Calculated properties

formula, space group, system, theory, remark, maximum local spin moment [Bohr magnetons], observed
Ni20B6Sn3, Fm-3m, -, r2SCAN, "doubtful: the moment doesn't fit the electron count, so bands are partly filled on this k-mesh", 0.054, -
vanadium(III) bromide, R-3, "freestanding sheet, 2L", r2SCAN, -, 1.845, -
HfTi2VO8, Pm, -, PBEsol, -, 0.909, -
defect chalcopyrite cadmium gallium telluride, I-4, "neutral vacancy on the Cd sublattice (V_Cd), cell size N_atoms = 35", RPBE, -, 0.000, -
(10-11) ilmenite nickel titanate surface, R-3, thickness t = 8.4 Å, PBEsol+U, -, 1.656, -
(11-20) CsVBr3 surface, P63/mmc, thickness t = 7.5 Å, PBEsol, not the ground state, 2.441, -
HfZr3O8, P-4m2, "Nb replacing Zr (Nb_Zr) (site 2 of 2), 1 of 12 replaced", PBEsol, doubtful, 0.429, -
LaSc2RuO6, R3, -, rev-vdW-DF2, -, 0.793, -
nickel bromide, R-3m, -, LDA (VWN), -, 1.339, ordered moment 2 μB (for Ni)
(110) chromium disulfide surface, I-42d, thickness t = 5.4 Å, PBE, -, 2.431, -
nickel carbonate, R-3c, -, PW91, not the ground state, 1.641, "ordered moment 1.9 μB (for Ni, at 4.5 K, by neutron diffraction, on a powder)"
CdZnSnO4, Pmc21, "N replacing O (N_O) (site 1 of 4), x_N = 12.5%", PBE, doubtful, 0.657, -
rhombohedral chromium tribromide, -, "freestanding sheet, 2L", LDA, -, 2.774, -
Na2Cu2TeO6, C2/m, -, r2SCAN, -, 0.650, -
D019 WCo3, -, -, AM05, doubtful: the smearing may have much effect on the result, 0.001, -
(001) chromium(II) fluoride surface, P21/c, thickness t = 11.8 Å, r2SCAN, -, 3.841, -
Ce2O3, -, "(0001) film, about 12 Å thick, with S for the outermost O", r2SCAN, -, 0.949, -
MnP2SnS6, -, freestanding sheet, HSE06, -, 4.391, -
Cr2Si2TeS5, -, freestanding sheet, WC, not the ground state, 2.765, -
NiCuO4, Imma, -, PBE, -, 0.323, -
manganese sulfide, R-3m, -, PW91, -, 4.104, "MnS (α, Fm-3m): ordered moment 5 μB (for Mn, low temperature, neutron diffraction)"
thortveitite-type magnesium pyroarsenate, -, "neutral O self-interstitial (O_i), cell size N_atoms = 33", r2SCAN, doubtful, 1.130, -
weberite-type Na2NiAlF7, -, -, optB88-vdW, -, 1.695, "Na2NiAlF7 (phase not stated): ordered moment 1.1 μB (for Ni, 4.2 K, neutron diffraction)"
PbFCl-type praseodymium oxychloride, P4/nmm, -, rSCAN, -, 1.858, -